First-principles data

Within HSE06, LiCuBr2 (I41/amd) is found to have a theoretical band gap of 2.90 eV.

Within r2SCAN+rVV10, Hf2N2S (P-3m1) is found to have a density of 9.81 g/cm³, an energy above competing phases of 15 meV/atom and a cohesive energy of 7.25 eV/atom.

K2Zn2O3 (P21/c) was studied in r2SCAN, where its volume equals 14.8 Å³/atom.

Within our DFT code (LDA), In in Si(001) under Br at Δμ = −0.68 eV is found to have a surface energy of 0.947 J/m², a mean surface stress of 0.284 N/m, a distance to a phase boundary of 0.43 eV and a segregation energy of -0.868 eV.

4 µm of 3C-BN, doped to 4e15 cm⁻³ was studied in VASP (PBE) (remark: an upper limit), where its log10 of the tunnelling current at breakdown equals -20 A/cm².

Hf2CuCd (P4/nmm) was studied in r2SCAN, where its theoretical band gap equals 0.00 eV.

The (101) surface of YRhSi (Pnma) was studied in r2SCAN, where its work function equals 2.87 eV.

Within r2SCAN, double perovskite tricalcium tellurate is found to have a density of 4.40 g/cm³ and a cohesive energy of 5.17 eV/atom.

PbV2O7 (R-3) was studied in r2SCAN+U, where its volume equals 17.7 Å³/atom.

Within HSE06+D3, Tl2Cu2GeS4 (Pccm) is found to have an energy of formation of -0.39 eV/atom.

Within r2SCAN+rVV10, the (001) facet of Hf2Au (I4/mmm) (same orientation, cut at a different position) is found to have a surface energy of 2.04 J/m2.

Within r2SCAN, NaAl(CO3)2 (R-3) is found to have a mean surface energy of the equilibrium shape of 0.60 J/m², a share of the equilibrium shape on its main form of face of 74 %, a flatness of the equilibrium shape of 1.5, an elongation of the equilibrium shape of 1, a sphericity of the equilibrium shape of 0.86 and a formation energy of a 5 nm particle of -2.035 eV per atom.

Within PBEsol, harmonic, BaMo3B3 (Pm-3n) is found to have a lowest optical phonon at Γ (negative if imaginary) by PBEsol of -101 cm⁻¹, a highest phonon at Γ without the LO shift by PBEsol of 689 cm⁻¹, a lowest phonon among the waves that double the cell (negative if imaginary) by PBEsol of -19 cm⁻¹, a most imaginary phonon (negative, or 0 if there is none) by PBEsol of -101 cm⁻¹ and a top of the phonon spectrum by PBEsol of 697 cm⁻¹.

YNpMg2Ni8 (R3m) was studied in r2SCAN, where its largest atomic moment equals 3.40 μB, its magnetisation equals 0.17 T and its size of the spin polarisation at Fermi level equals 59 %.

Within r2SCAN, HoHfN2 (P4/mmm) is found to have a density of 12.11 g/cm³, an energy above competing phases of 91 meV/atom and a states at Fermi level of 0.19 per eV per atom.

the (111) surface of rhodium at 100 Pa and 135 °C was studied in our DFT code (PBE), where its lowest exchange energy with the second layer equals 0.00 eV, its barrier of O + H equals 1.09 eV and its log10 of the cleaning time in seconds equals -0.36.

The (111) surface of SrNiC2 (Amm2) (no spin) was studied in r2SCAN (remark: may be polar), where its surface energy equals 1.11 J/m2.

The (120) surface of KAu3Sn3 (Pmmn) was studied in r2SCAN, where its surface energy equals 0.50 J/m2.

LiUN2 (I4_1/amd) was studied in r2SCAN, where its elongation of the equilibrium shape equals 1, its flatness of the equilibrium shape equals 1.13, its share of the equilibrium shape on its main form of face equals 56 %, its mean surface energy of the equilibrium shape equals 1.00 J/m², its formation energy of a 5 nm particle equals -1.312 eV per atom and its sphericity of the equilibrium shape equals 0.88.

NaCa2YO4 (I4/mmm) was studied in r2SCAN, where its volume equals 13.6 Å³/atom.

orthorhombic perovskite sodium metaantimonate was studied in PET-MAD corrected by r2SCAN, by classical dynamics (remark: an upper limit), where its log10 of Na's tracer diffusion coefficient (or its upper limit) at 600 K with 2% of its sites empty, in dynamics under a potential corrected by DFT equals -8.02 cm²/s and its log ionic conductivity of Na (or its upper limit) at 600 K with 2% of its sites empty equals -3.30 log₁₀ of S/cm.

YTeBr (Pmmn) was studied in rev-vdW-DF2, where its energy of formation equals -1.64 eV/atom.

Within r2SCAN, BaNiO2 (Cmcm) is found to have an energy of formation of -2.06 eV/atom.

BaLaYMgPo5 (Cmc21) was studied in r2SCAN+rVV10, where its energy of formation equals -1.40 eV/atom.

Within r2SCAN+rVV10, Pb2CdO3 (P-3) is found to have a volume of 19.9 Å³/atom.

HfO2: polar orthorhombic HfO2 with 1 O, 1 Zr and 1 H added, and 1 Hf removed, in charge state −2, structure 8f6918 was studied in our DFT code (PBEsol), where its energy from the start equals 0.13 eV.

Within r2SCAN, AlPaO4 (I4_1/a) is found to have an energy of formation of -3.61 eV/atom.

tetragonal bismuthyl iodide (P4/nmm) was studied in r2SCAN, where its electronic permittivity by r2SCAN equals 6.86.

In experiments on LiPt (P-6m2), the volume is 13.62 Å³/atom (diffraction). LiPt (P-6m2) was studied in r2SCAN, where its volume equals 13.6 Å³/atom.

KTl3UO5 (Cm) was studied in r2SCAN, where its energy of formation equals -1.98 eV/atom.

RbTmO2 (R-3m) was studied in r2SCAN, where its energy of formation equals -3.03 eV/atom.

Within PBE, the (103) facet of SmNi2Si2 (I4/mmm) is found to have an adsorption energy of H by PBE of -0.42 eV, an adsorption energy of N by PBE of -0.81 eV and an adsorption energy of H less that of N by PBE of 0.39 eV.